Computed values

In the lab, Cr5Si3 (I4/mcm) shows a formation enthalpy of -270 kJ/mol. With SCAN, we obtain for W5Si3-type Cr5Si3 a ΔHf of -0.18 eV per atom.
When YAlO3 (Pnma) is measured, the bulk modulus is 192 GPa (GdFeO3-type perovskite, isothermal, from high-pressure compression). With BLYP, we obtain for yttrium monoaluminate perovskite a bulk modulus of 182 GPa.
When RbSc(SeO3)2 (P63mc) is measured, the optical gap is 4.9 eV (298 K, UV-vis diffuse reflectance). Calculations on RbSc(SeO3)2 (space group P63mc) (on the r2SCAN structure) with G0W0 from r2SCAN, plus r2SCAN's shift by spin-orbit coupling yield a computed bandgap energy of 7.34 eV.
Experiment gives IrS2 (Pnma) a volume of 16.54 Å³/atom (diffraction). With vdW-DF3-opt2, we obtain for iridium disulphide (space group Pnma) a volume per atom of 16.8 Å3/atom.
Calculations on TlAgSe2 (space group P-31m) with vdW-DF-cx yield a ΔHf of 0.13 eV per atom.
With r2SCAN0, we obtain for CsSCN (space group Pnma) an isotropic modulus of rigidity of 4.96 GPa, an isotropic Young's modulus of 13.3 GPa, a Poisson's ratio of a randomly oriented polycrystal of 0.337, an elastic constant C11 of 20.2 GPa, an elastic constant C12 of 7.0 GPa and an elastic constant C13 of 14.6 GPa.
Calculations on pyrochlore ytterbium dititanate with HSEsol yield a magnetic moment of 0.18 Bohr magnetons per atom.
In the lab, Ni3S4 (Fd-3m) shows a volume of 15.10 Å³/atom (diffraction). Calculations on polydymite (trinickel tetrasulfide) with DFT-PBE yield a volume per atom of 15.1 Å3/atom.
Calculations on Tl4PbTe3 (space group I4/mcm) with r2SCAN0 yield a ΔHf of -0.45 eV per atom.
In experiments on CdO (Fm-3m), the volume is 12.94 Å³/atom (diffraction). Calculations on CdO (space group Fm-3m) with r2SCAN0 yield a volume per atom of 12.8 Å3/atom.
Experimentally, Sb2Te3 (R-3m) has a bulk modulus of 30.2 GPa (powder, high-pressure X-ray diffraction). With OFR2, Reuss's bound, as under hydrostatic pressure, we obtain for rhombohedral Sb2Te3 (space group R-3m) a bulk modulus of 17 GPa.
Calculations on CaMg2Bi2 (space group P-3m1) (r2SCAN+rVV10 optimized structure) with G0W0 from r2SCAN yield a computed bandgap energy of 1.48 eV.
As measured, GdRh (phase not stated) has a saturation moment per atom of 3.3 μB (4.2 K). Calculations on GdRh (space group Pm-3m) with RPBE yield a magnetic moment of 3.51 Bohr magnetons per atom.
When NaI (Fm-3m) is measured, the electronic permittivity is 2.91 (NaCl type). Calculations on NaI (space group Fm-3m) (on the r2SCAN+rVV10 structure) with DFT-HSE06 (remark: on the structure from r²SCAN+rVV10) yield a clamped-ion dielectric permittivity ε(∞) of 3.22.
When EuCd2P2 (P-3m1) is measured, the band gap is 1.23 eV (4 K, infrared transmission edge). Calculations on EuCd2P2 (space group P-3m1) with optB86b-vdW yield a computed bandgap energy of 0.00 eV.
With PBE+D3, we obtain for BaMnO3 (space group P63mc) a clamped-ion dielectric permittivity ε(∞) of 5.80.
Calculations on layered perovskite SRO214 (space group I4/mmm) with MS2 yield a site-resolved spin magnetic moment of Ru of 1.06 μB.
In experiments on LiIO3 (P63), the electronic permittivity is 3.61 (in the basal plane, measured optical dielectric tensor). Calculations on hexagonal lithium iodate with RPBE yield a clamped-ion dielectric permittivity ε(∞) of 3.07.
Measurements on Cd4P2I3 (Pbca) find a = 12.654, b = 12.89, c = 12.725 Å (diffraction, on the paper's own axes). Calculations on Cd4P2I3 (space group Pbca) with optB88-vdW yield a cell parameter a of 12.736 angstrom, a length of lattice vector b of 13.049 angstrom and a c-axis length of 12.826 angstrom.
When YFe3 (R-3m) is measured, a = 5.133, c = 24.6 Å (PuNi3 type). Calculations on YFe3 (space group R-3m) with vdW-DF-cx yield a cell parameter a of 5.004 angstrom and a c-axis length of 23.873 angstrom.
Calculations on scheelite hafnium germanate with r2SCAN0 yield a ΔHf of -2.89 eV per atom.
Experimentally, NiO (Fm-3m) has a zone-centre TO phonon of 401 cm⁻¹ (298 K, infrared absorption). Calculations on nickelous oxide (space group Fm-3m) with DFT-HSE06 yield a zone-center TO phonon frequency of 381 cm^-1.
With mBJ, we obtain for Ba2B10O17 (space group P-1) (at the r2SCAN geometry) a computed smallest direct gap of 8.31 eV.
Calculations on uranium(II) oxide (space group Fm-3m) with r2SCAN+U yield a site-resolved spin magnetic moment of U of 2.33 μB.
Experiment gives Co2TiGa (Fm-3m) a volume of 12.47 Å³/atom (diffraction). Calculations on Co2TiGa (space group Fm-3m) with DFT-HSE06 yield a volume per atom of 12.7 Å3/atom.
With MACE-MPA-0 (a learned potential that was trained on PBE), at its own relaxed structure and not DFT's, we obtain for lanthanum tetraboride (space group P4/mbm) a ΔHf of -0.59 eV per atom.
With an optimally tuned hybrid with spin-orbit coupling, we obtain for Ba4B11O20F (space group Cmc21) (at the r2SCAN geometry) a computed smallest direct gap of 8.54 eV.
With DFT-r2SCAN, we obtain for Eu3In2P4 (space group Pnnm) a cohesive energy (Ec) of 3.81 eV per atom.
When SnGeS3 (P21/c) is measured, the volume is 24.47 Å³/atom (diffraction). Calculations on SnGeS3 (space group P21/c) with optB86b-vdW yield a volume per atom of 24.3 Å3/atom.
With r2SCAN+rVV10, we obtain for BaGd2ZnO5 (space group Pnma) a ΔHf of -3.16 eV per atom.
Calculations on cubic spinel zinc gallium oxide with LAK yield an elastic constant C33 of 259 GPa, an elastic constant C44 of 133 GPa and an elastic constant C66 of 133 GPa.
In experiments on LiOH (P4/nmm), a = 3.549, c = 4.334 Å (tetragonal, single crystal, single-crystal neutron diffraction). Calculations on anhydrous lithium hydroxide (space group P4/nmm) with LAK yield a cell parameter a of 3.522 angstrom and a c-axis length of 4.229 angstrom.